{"compound": "(11-20)-oriented AlIn4N2Sb3 surface", "space_group": "No. 160", "system": "6.2 Å thick layer", "method": "PBE", "remark": "doubtful: the gap is so narrow that the bands may be crossed or inverted", "calculated bandgap energy [eV]": 0.05}
{"compound": "CdO8Rh4Zn", "space_group": "No. 216", "method": "PBEsol", "Hill-averaged shear modulus G_H [GPa]": 47.23, "aggregate Young's modulus Y (VRH) [GPa]": 130.8, "ω_max(Γ) of the simulation cell [cm^-1]": 653.4, "alloy formation enthalpy from the Fd-3m parent compounds ZnRh2O4 and CdRh2O4 [meV/atom]": 13.6, "Poisson's ratio (Voigt–Reuss–Hill average)": 0.385, "longitudinal sound speed in the polycrystalline material [km s⁻¹]": 5.847}
{"compound": "β-NaFeO2-type GaLiS2", "method": "PBE0@PBE", "calculated E_g (direct) [eV]": 4.826, "lab value": "band gap = 4.15 eV"}
{"compound": "AsGaInSb", "space_group": "No. 156", "method": "PBE", "unit-cell parameter a [angstrom]": 4.373, "c [angstrom]": 7.204, "theoretical density [g/cm3]": 5.305, "nearest-neighbor distance averaged over all atoms [angstrom]": 2.595, "shortest interatomic contact [angstrom]": 2.505}
{"compound": "Al10InN12Y", "space_group": "No. 2", "method": "PBE", "electron band mass [m_e]": 0.51}
{"compound": "(001)-oriented CoCu3 surface", "space_group": "No. 63", "system": "7.0 Å thick layer", "method": "MACE-MPA-0 (machine-learned potential)", "surface energy γ [J/m^2]": 1.61}
{"compound": "(110)-oriented AlCu surface", "space_group": "No. 123", "system": "10.3 Å thick layer", "method": "RPBE+D3", "electron work function [eV]": 4.41}
{"compound": "Bi6S11Sb2Se", "system": "2D form", "method": "PBEsol+D3(BJ)", "remark": "doubtful", "EA [eV]": 5.54}
{"compound": "CILa", "space_group": "No. 12", "method": "PBE+D3", "remark": "doubtful: it includes the strain energy of another functional's geometry", "formation enthalpy [eV atom⁻¹]": -1.06}
{"compound": "Se8TaTi3", "space_group": "No. 164", "system": "neutral missing titanium atom (VTi) (site 1 of 2), periodic cell with 36 atoms", "method": "optB88-vdW", "DOS within ~0.4 eV of E_F [states/eV per atom]": 0.492}
{"compound": "SnGe4", "space_group": "Cm", "method": "PBEsol", "DOS within ~0.4 eV of E_F [states/eV per atom]": 0.068}
{"compound": "Al2N5Sc3", "space_group": "No. 12", "system": "neutral missing nitrogen atom (VN) (site 1 of 3), periodic cell with 30 atoms", "method": "PBEsol", "calculated largest eigenvalue gap in the neighborhood of the Fermi level [eV]": 0.366, "calculated E_gap (HOMO-LUMO) [eV]": 0.000}
{"compound": "InO4ScZn", "space_group": "No. 160", "system": "neutral missing oxygen atom (VO) (next to 1 Sc and 3 Zn), periodic cell with 28 atoms", "method": "PBEsol", "average outward movement of the atoms coordinating the defect site [angstrom]": -0.064, "largest displacement of a host atom [angstrom]": 0.174}
{"compound": "(100)-oriented trirutile MgO6Sb2 surface", "system": "7.1 Å thick layer", "method": "LDA", "ionization energy [eV]": 8.49}
{"compound": "TiNbB2", "space_group": "Amm2", "system": "(010) surface, 9.8 Å film", "method": "r²SCAN+rVV10+SOC", "DOS within ~0.2 eV of E_F [states/eV per atom]": 0.585}
{"compound": "Co4NbTi", "space_group": "No. 216", "system": "tantalum replacing niobium (TaNb), 1 out of 4", "method": "PBEsol", "remark": "doubtful", "total magnetization of the cell [Bohr magnetons]": 4.466, "highest spin moment of any atom [Bohr magnetons]": 0.296}
{"compound": "OSn", "system": "2D form", "method": "PBE+D3", "EA [eV]": 2.41}
{"compound": "Pb3ZrTiSnO9", "space_group": "Pm", "method": "PBEsol", "V/N [Å³/atom]": 13.6}
{"compound": "YIn2GaN4", "space_group": "Cm", "system": "neutral Ga vacancy, 32-atom cell", "method": "r²SCAN", "highest spin moment of any atom [Bohr magnetons]": 0.588}
{"compound": "AlGa3O6", "space_group": "No. 146", "method": "PBE", "V/N [Å³/atom]": 9.8}
{"compound": "AlGa6O12Sc", "space_group": "No. 1", "system": "neutral missing oxygen atom (VO) (site 11 of 12), periodic cell with 40 atoms", "method": "PBE", "average outward movement of the atoms coordinating the defect site [angstrom]": -0.049, "largest displacement of a host atom [angstrom]": 0.390}
{"compound": "(11-20)-oriented PtSeTe surface", "space_group": "No. 156", "system": "9.8 Å thick layer", "method": "r²SCAN", "remark": "doubtful: it includes the strain energy of another functional's geometry", "surface energy γ [J/m^2]": 0.91}
{"compound": "HfGeO4", "space_group": "I41/a", "system": "(001) surface, 5.3 Å film", "method": "HSE06@PBE", "EA [eV]": 3.66}
{"compound": "(10-10)-oriented CoIr surface", "space_group": "No. 194", "system": "6.9 Å thick layer", "method": "PBE", "remark": "not the ground state", "electron work function [eV]": 5.03}
{"compound": "AlN2Sc", "space_group": "No. 156", "system": "calcium replacing scandium (CaSc), 1 out of 9", "method": "PBE", "remark": "doubtful", "total magnetization of the cell [Bohr magnetons]": 0.998}
{"compound": "Si2CGe", "space_group": "P-4m2", "method": "PBEsol", "unit-cell parameter a [angstrom]": 3.474, "c [angstrom]": 9.912, "theoretical density [g/cm3]": 3.908, "nearest-neighbor distance averaged over all atoms [angstrom]": 2.101, "shortest interatomic contact [angstrom]": 1.979}
{"compound": "GaO3Sc", "space_group": "No. 12", "method": "SevenNet-l3i5 (machine-learned potential)", "Hill-averaged shear modulus G_H [GPa]": 63.47, "aggregate Young's modulus Y (VRH) [GPa]": 166.1, "ω_max(Γ) of the simulation cell [cm^-1]": 692.1, "Poisson's ratio (Voigt–Reuss–Hill average)": 0.308, "longitudinal sound speed in the polycrystalline material [km s⁻¹]": 7.178, "transverse acoustic velocity v_T in polycrystalline form [km s⁻¹]": 3.779}
{"compound": "rhombohedral Bi2Se3", "space_group": "No. 166", "method": "GFN1-xTB (tight binding)", "Hill-averaged shear modulus G_H [GPa]": 17.65, "aggregate Young's modulus Y (VRH) [GPa]": 47.38, "second-order elastic constant C11 [GPa]": 87.05, "second-order elastic constant C12 [GPa]": 37.89, "second-order elastic constant C13 [GPa]": 38.13, "second-order elastic constant C33 [GPa]": 57.68, "lab value": "Bi2Se3 (R-3m): Young's modulus = 110.2 GPa (Se-deficient, Bi-rich, c-axis-oriented film on InP(111), nanoindentation)"}
{"compound": "CuO2Sn", "space_group": "No. 99", "system": "2D form, 1-layer", "method": "rVV10", "nearest-neighbor distance averaged over all atoms [angstrom]": 2.037, "vertical height h between the lowest and highest atoms [angstrom]": 1.580, "unit-cell parameter a [angstrom]": 3.847}
{"compound": "InSbTe3", "space_group": "R3m", "system": "sheet, 1 layer", "method": "PBE+D3(BJ)", "remark": "doubtful", "EA [eV]": 4.51}
{"compound": "ZrO2", "space_group": "Pca21", "method": "PBEsol", "unit-cell parameter a [angstrom]": 5.257, "cell length b [angstrom]": 5.050, "c [angstrom]": 5.070, "theoretical density [g/cm3]": 6.081, "nearest-neighbor distance averaged over all atoms [angstrom]": 2.066, "shortest interatomic contact [angstrom]": 2.035, "lab value": "a = 5.26, b = 5.068, c = 5.077 Å (diffraction, on the paper's own axes); ZrO2 (phase not stated): density = 6.1 g/cm³ (ceramic, hot isostatically pressed)"}
{"compound": "S4Se2Ti2V", "space_group": "No. 156", "system": "iodine replacing selenium (I_Se) (site 2 of 2), 1 out of 8", "method": "PBE+D3(BJ)", "DOS within ~0.4 eV of E_F [states/eV per atom]": 0.410, "spin polarization ratio near the Fermi energy [%]": 29.82, "total magnetization of the cell [Bohr magnetons]": 4.316, "highest spin moment of any atom [Bohr magnetons]": 1.031}